Simulation summary

intermetallic TaPd2 (Cmcm), biaxially strained by +0.8% in the (001) plane by DFT-r2SCAN (remark: doubtful) -> cell volume per atom 16.0 A^3/atom; vs lab value: unstrained TaPd2 (Immm): volume 15.36 Å³/atom (diffraction)
Li2TeBr4I2 (I4/m) by DFT-PBEsol -> calculated direct band gap 0.826 eV